r2SCAN meta-GGA predicts that Ca$_{2}$O$_{6}$RhSc (P2$_{1}$/c) has a d ln M/d ln V of 0.08 and an inverse volume compressibility of 167 GPa.
r2SCAN meta-GGA predicts that Hf$_{2}$RhTa (P4/mmm) has an absorption cross section per particle volume (C$_{abs}$/V) for a small sphere immersed in water, 400 to 700 nm of 18 μm²/μm³ and an absorption cross section per particle volume (C$_{abs}$/V) for a small sphere immersed in water, 700 to 1350 nm of 4.2 μm²/μm³.
r2SCAN meta-GGA gives L21 GaPd$_{2}$Sc a 3d-projected electron count per Sc site in the occupied bands of 1.7, an occupied Sc 3d band center relative to the Fermi level of -2.79 eV, a 4d-projected electron count per Pd site in the occupied bands of 9.3, an occupied Pd 4d band center relative to the Fermi level of -3.58 eV, a 4s-projected electron count per Ga site in the occupied bands of 1.2 and an occupied Ga 4s band center relative to the Fermi level of -6.92 eV.
r²SCAN+rVV10 gives La8GeP3Te4 (R-3m) an elastic stiffness constant C$_{11}$ of 114 GPa, an elastic stiffness constant C$_{12}$ of 34.3 GPa, an elastic stiffness constant C$_{13}$ of 50.4 GPa, an elastic stiffness constant C$_{33}$ of 99.3 GPa, an elastic stiffness constant C$_{44}$ of 54.0 GPa and an elastic stiffness constant C$_{14}$ of -21.8 GPa.
r²SCAN+U+rVV10 shifted to the HSE06 gap predicts that BaCl$_{5}$KMn (C2/c) has an E$_{onset}$ (direct absorption, α = 1/μm) of 5.73 eV, a calculated absorption onset relative to the band gap of 0.17 eV, an E$_{onset}$ (direct absorption, α = 10/μm) of 6.68 eV, a coefficient of direct absorption for 589 nm light of 0.00 per μm and a η$_{max}$ of an ideal 0.5 μm thick solar cell (direct transitions only) of 0.0 %.
r²SCAN+rVV10 predicts that Cl$_{6}$KNaNp (P$\bar{3}$1c) has a conduction-band density-of-states effective mass of 26 m₀, an effective density of states in the conduction band at 300 K of 3.4e+21 per cm³, a spacing of the two lowest conduction bands in the spin channel of the CBM of 0.00 eV, a separation between E$_{c}$↑ and E$_{c}$↓ of 0.47 eV, a hole effective mass of 39 m₀ and a density-of-states mass m$_{d}$* for holes of 17 m₀.
r²SCAN+rVV10 gives silicon monotelluride (Cmc2$_{1}$) a K$_{0}$ of 28 GPa.
r2SCAN meta-GGA predicts that Ti2TaAg (P4/mmm) has a R at λ = 450 nm of 55 %, a R at λ = 550 nm of 60 %, a R at λ = 633 nm of 64 % and a R at λ = 650 nm of 65 %.
r²SCAN+rVV10 predicts that Au$_{2}$BiPRb$_{4}$ (Amm2) has a 6p-projected electron count per Bi site in the occupied bands of 4.4, a Bi 6p-band center vs. VBM (occupied states) of -1.35 eV, a 3p-projected electron count per P site in the occupied bands of 4.4 and a P 3p-band center vs. VBM (occupied states) of -1.81 eV.
GW (G₀W₀@r²SCAN) gives La$_{4}$LiNiO$_{8}$ (Cmmm) a calculated smallest valence-to-conduction band separation at the same k-point of 2.93 eV, a calculated energy gap including spin-orbit interaction of 2.92 eV, a quasiparticle weight at the valence band maximum of 0.72 and a Z$_{CBM}$ of 0.71.
r²SCAN+rVV10 predicts that BaF$_{10}$S$_{2}$ (C2/c) has a magnitude of C$_{Q}$(S) of 26.1 MHz and a highest S NQR frequency of 13.1 MHz.
r2SCAN meta-GGA gives HfMgTa (Cmme) a mean Bader atomic volume of magnesium of 13.6 Å^3, a mean Bader atomic volume of hafnium of 27.5 Å^3 and a mean Bader atomic volume of tantalum of 19.9 Å^3.
r2SCAN meta-GGA predicts that HfSc$_{2}$Zn$_{5}$ (I4/mmm) has a magnetic moment on the scandium atom of 0.17 Bohr magnetons.
r2SCAN meta-GGA predicts that BaMgAg2 (Pmmn) has a magnitude of C$_{Q}$(Mg) of 8.47 MHz, a highest Mg NQR frequency of 2.48 MHz, a silver electric field gradient (V$_{zz}$) of 9.25 ×10²¹ V/m² and a (V$_{xx}$ − V$_{yy}$)/V$_{zz}$ at the Ag site of 0.16.
r2SCAN meta-GGA gives Fe$_{11}$VY (Imm2) a K$_{0}$ of 144 GPa.
r²SCAN+rVV10 predicts that La$_{3}$SbTe$_{2}$ (C2/c) has an elastic stiffness constant C$_{44}$ of 51.3 GPa, an elastic stiffness constant C$_{55}$ of 50.7 GPa, an elastic stiffness constant C$_{66}$ of 33.6 GPa, an elastic stiffness constant C$_{15}$ of -24.0 GPa, an elastic stiffness constant C$_{25}$ of 24.6 GPa and an elastic stiffness constant C$_{35}$ of 0.3 GPa.
r2SCAN meta-GGA gives Pd$_{3}$Te (Fm$\bar{3}$m) a mean Bader atomic volume of palladium of 15.9 Å^3 and a mean Bader atomic volume of tellurium of 19.4 Å^3.
r2SCAN meta-GGA predicts that InMg$_{2}$Pd$_{3}$Y$_{3}$ (Amm2) has a Fermi-level DOS projected onto Y 4d orbitals (per eV per Y atom) of 1.06, a Fermi-level DOS projected onto Pd 4d orbitals (per eV per Pd atom) of 0.15, a Fermi-level DOS projected onto In 5s orbitals (per eV per In atom) of 0.045 and a Fermi-level DOS projected onto In 5p orbitals (per eV per In atom) of 0.77.
r2SCAN meta-GGA gives H$_{6}$MnNaSr (F$\bar{4}$3m) a magnitude of C$_{Q}$(Sr) of 9.61 MHz, a highest Sr NQR frequency of 1.60 MHz, a manganese electric field gradient (V$_{zz}$) of 12.7 ×10²¹ V/m², a (V$_{xx}$ − V$_{yy}$)/V$_{zz}$ at the Mn site of 0.00, a magnitude of C$_{Q}$(Mn) of 101 MHz and a highest Mn NQR frequency of 30.4 MHz.
r²SCAN+rVV10 gives Tl3BrCl2 (Immm) an average Tl Bader charge of 0.71 e, an average Br Bader charge of -0.66 e and an average Cl Bader charge of -0.73 e.
Experiment gives V2O5 (Pmmn) an optical gap of 2.31 eV (powder, diffuse reflectance). GW (G₀W₀@r²SCAN) predicts that B-vanadia (C2/c) has a calculated bandgap energy of 2.47 eV.
r2SCAN meta-GGA predicts that Ag$_{2}$LaO$_{2}$PuTe$_{2}$ (P4mm) has a silver electric field gradient (V$_{zz}$) of -1.77 ×10²¹ V/m², a (V$_{xx}$ − V$_{yy}$)/V$_{zz}$ at the Ag site of 0.29, a lanthanum electric field gradient (V$_{zz}$) of 11.5 ×10²¹ V/m², a (V$_{xx}$ − V$_{yy}$)/V$_{zz}$ at the La site of 0.06, a magnitude of C$_{Q}$(La) of 57.3 MHz and a highest La NQR frequency of 12.3 MHz.
r2SCAN meta-GGA predicts that SrAu4 (C2/m) has an elastic stiffness constant C$_{46}$ of 3.1 GPa.
r²SCAN+rVV10 gives BrHgInS (P3m1) an effective mass of electrons of 0.21 m₀.